Computed values

Compound & Symmetry & Theory & Mean atomic volume [Å^3/atom] & experiment \\
\hline
BaGa2B2O7 & R32, rhombohedral & HSE & 16 & BaGa2B2O7 (Cmcm): volume = 12.36 Å³/atom (diffraction) \\